| Compound | Symmetry | Case | Functional | Result | measured |
|---|---|---|---|---|---|
| ordered LiTa0.5Nb0.5O3 | R3 | - | DFT-PBEsol | calculated band gap 3.38 eV | - |
| C49 TiSi2 | Cmcm | -0.75% uniaxial strain along [010] | DFT-PBEsol | lattice constant a 3.523 Å; lattice constant b 13.25 Å; lattice constant c 3.559 Å; density 4.160 g/cm³; mean distance to the nearest neighbour 2.487 Å; shortest distance from Si to its first shell of neighbours 2.393 Å | TiSi2 (Cmcm): a = 3.55, b = 13.49, c = 3.55 Å (film, X-ray diffraction, on the paper's own axes); unstrained TiSi2 (C49, Cmcm): density 3.85 g/cm³ (X-ray) |
| lead metastannate | P4mm | - | GW (G0W0 from PBE) | calculated smallest direct gap 3.265 eV | PbSnO3 (Fd-3m): band gap 2.8 eV (powder, UV-vis diffuse reflectance) |
| indium monotelluride | P-6m2 | biaxial ε_∥ = +0.75%, (0001) plane | PBE+D4 | energy relative to the unstrained cell 0.765 meV/atom; mean in-plane stress, positive in tension 0.433 GPa | - |
| In2Sc5N7 | R-3m | biaxial ε_∥ = +2.25%, (0001) plane | DFT (LDA) | hole mass (harmonic mean over directions) 0.552 m_e | - |
| CuCoW6 | Pm-3 | - | MS2 | spin polarisation near the Fermi level -9.39 %; largest spin moment on one atom 1.451 μB | - |
| InAlNSb | P3m1 | +2% uniaxial strain along [0001] | DFT-PBE | mean transverse strain -0.533 % | - |
| Ti2Pb3O7 | I4/mmm | at the lattice parameters of Pb3Zr2O7 | DFT (r2SCAN) | mean distance to the nearest neighbour 2.157 Å; mean distance from the Ti site to its 6 nearest neighbours 2.027 Å | - |